Task: estimate the HSE06 result for Hf₄N (Pm3̄m, #221) (uniaxial strain ∥ [001]: -1.5%).
Answer: calculated band gap 0.00 eV

Q: What does r²SCAN give for CaBe₂PAs (I4mm, #107)?
A: The formation energy is -0.73 eV per atom.

Task: estimate the MS2 result for SrCo₂Ga₂ (I4/mmm, #139).
Answer: density of states within about 0.2 eV of the Fermi level 0.412 states/eV per atom

Q: What does PBEsol give for Ca₂Co₂CSi (C2/m, #12)?
A: The volume is 16.6 Å³ per atom.

Q: What does PBEsol give for Sr₂PtZn (P4/mmm, #123)?
A: The lowest optical phonon at the zone centre (negative if imaginary) is 59.76 cm⁻¹, the resistivity from phonons at 300 K (in the basal plane) is 21.76 μΩ cm, the resistivity from phonons at 300 K (along c) is 19.02 μΩ cm, the electron-phonon coupling constant λ is 0.424 and the electrons' mean free path at 300 K is 7.108 nm.

Q: What does HSE06 give for PdCu₃ (P6₃/mmc, #194)?
A: The density of states within about 0.2 eV of the Fermi level is 0.242 states/eV per atom.

Q: What does HSE06 give for ordered Cd₀.₅Hg₀.₅Te (P3m1, #156)?
A: The calculated smallest direct gap is 0.578 eV.

Task: estimate the HSE06 result for TaPbSe₂ (P6̄m2, #187).
Answer: calculated band gap 0.00 eV
As measured, TaPbSe2 (P-6m2) has a band gap of 0 eV (a metal, no gap).

Task: estimate the vdW-DF result for InGaAl2N4 (P-42m) (+2% biaxial strain in the (001) plane, other dimensions held).
Answer: energy relative to the unstrained cell 9.628 meV/atom and mean in-plane stress, positive in tension 5.859 GPa

Task: estimate the HLE17 result for RbScTe₂ (R3̄m, #166).
Answer: electron effective mass 1.03 electron masses

Task: estimate the optB88-vdW result for PtInF6 (C2/m).
Answer: formation energy -1.87 eV per atom

Task: estimate the r²SCAN result for Ge₄Si₃C (Pm, #6) ((100)-plane biaxial strain: -2.4%).
Answer: volume 18.0 Å³ per atom

Q: What does MACE-MPA-0 (machine-learned potential) give for Cd₄Se₃O (Cm, #8)?
A: The shear modulus (Hill average) is 12.01 GPa, the Young's modulus (Hill average) is 33.17 GPa, the highest zone-centre vibration of the computed cell is 356.4 cm⁻¹, the energy of mixing from CdSe and CdO in the P63mc structure is 73.52 meV/atom, the Poisson's ratio (Hill average) is 0.382 and the longitudinal speed of sound in a polycrystal is 3.349 km/s.

Q: What does r²SCAN give for BaSrZn₄O₆ (C2/m, #12)?
A: The electron effective mass is 0.31 electron masses.

Task: estimate the TM result for YZnSn₂ (P4/nmm, #129) ((001)-plane biaxial strain: -1%).
Answer: density of states within about 0.2 eV of the Fermi level 0.402 states/eV per atom

Task: estimate the PET-MAD-S 1.6 (machine-learned potential) result for Ta₃SnPb₂Se₆ (P6̄2m, #189).
Answer: bulk modulus 56 GPa

Q: What does WC give for MnRuRhGe (F4̄3m, #216)?
A: The density of states within about 0.2 eV of the Fermi level is 0.596 states/eV per atom, the mean Fermi velocity is 2.318 10⁵ m/s, the spin polarisation near the Fermi level is 94.43 % and the largest spin moment on one atom is 3.322 μB.

Task: estimate the rev-vdW-DF2 result for LaOsSi₃ (I4mm, #107) ((001) plane strained biaxially by -3%, remaining dimensions unchanged).
Answer: calculated band gap 0.00 eV

Task: estimate the PBEsol result for ZrVIr (Imma, #74) (remark: without LO-TO splitting).
Answer: highest zone-center phonon 326 cm⁻¹

Task: estimate the r²SCAN result for MgZrPdAg (F4̄3m, #216).
Answer: formation energy -0.40 eV per atom

Q: What does r²SCAN give for Sc₅GaN₆ (Cm, #8)?
A: The density is 3.761 g/cm³, the mean distance to the nearest neighbour is 2.048 Å, the lattice constant a is 5.888 Å, the lattice constant b is 10.22 Å, the lattice constant c is 5.883 Å and the β of the conventional cell is 109.2 °.

Task: estimate the PBEsol result for Pt5Al3 (Cmmm).
Answer: bulk modulus 226 GPa

Task: estimate the PBEsol result for Rh₂In₃ (P3̄m1, #164).
Answer: resistivity times mean free path, ρλ (in the basal plane) 9.191 10⁻¹⁶ Ω m², resistivity times mean free path, ρλ (along c) 12.17 10⁻¹⁶ Ω m², Poisson's ratio (Hill average) 0.339, longitudinal speed of sound in a polycrystal 4.494 km/s, transverse speed of sound in a polycrystal 2.220 km/s and elastic Debye temperature 278.7 K

Task: estimate the AM05 result for AuNiSn4 (P4/mmm).
Answer: volume 22.2 Å³ per atom

Task: estimate the r²SCAN result for ZrTa₂SiC₂ (P6₃mc, #186) (in the unit cell of ZrTa₂AlC₂).
Answer: resistivity from phonons at 300 K (in the basal plane) 76.42 μΩ cm, resistivity from phonons at 300 K (along c) 94.15 μΩ cm, electron-phonon coupling constant λ 0.997 and electrons' mean free path at 300 K 2.470 nm

Q: What does LDA give for CsHF (C2/m, #12) (uniaxial strain ∥ [100]: -0.75%) (remark: doubtful: it relaxed to a cell whose proportions differ from the given one's by over 8%)?
A: The energy relative to the unstrained cell is 0.203 meV/atom and the uniaxial stress, positive in tension is -0.450 GPa.

Q: What does r²SCAN give for TaWRu₄Rh₂ (P4/mmm, #123)?
A: The resistivity from phonons at 300 K (in the basal plane) is 13.69 μΩ cm, the resistivity from phonons at 300 K (along c) is 12.85 μΩ cm, the electron-phonon coupling constant λ is 0.484 and the electrons' mean free path at 300 K is 7.639 nm.

Q: What does LDA give for CuAl (Pmma, #51)?
A: The calculated band gap is 0.00 eV.
Experiment gives CuAl (body-centered orthorhombic) a band gap of 0 eV (metallic, no gap).

Task: estimate the PBEsol result for BaPbTi₃O₈ (Cm, #8).
Answer: mean electronic relative permittivity 5.380 and long-wavelength refractive index (mean over directions) 2.319

Task: estimate the mBEEF result for NbTiC (P4/nmm, #129).
Answer: volume 13.4 Å³ per atom

Q: What does HSE06 give for manganese(II) metasilicate (MnSiO₃) (R3̄, #148)?
A: The lattice constant a is 4.780 Å, the lattice constant c is 14.33 Å, the density is 4.604 g/cm³, the mean distance to the nearest neighbour is 1.830 Å, the shortest distance from O to its first shell of neighbours is 1.772 Å and the longest distance from O to its first shell of neighbours is 2.061 Å.
Experiment gives MnSiO3 (rhodonite, triclinic, P-1) a density of 3.72 g/cm³.

Q: What does PET-OMAD-S (machine-learned potential) give for Mg2Y3Al (P-3m1)?
A: The shear modulus (Hill average) is 25.17 GPa, the Young's modulus (Hill average) is 64.01 GPa, the elastic constant C11 is 97.70 GPa, the elastic constant C12 is 28.09 GPa, the elastic constant C13 is 14.96 GPa and the elastic constant C33 is 109.2 GPa.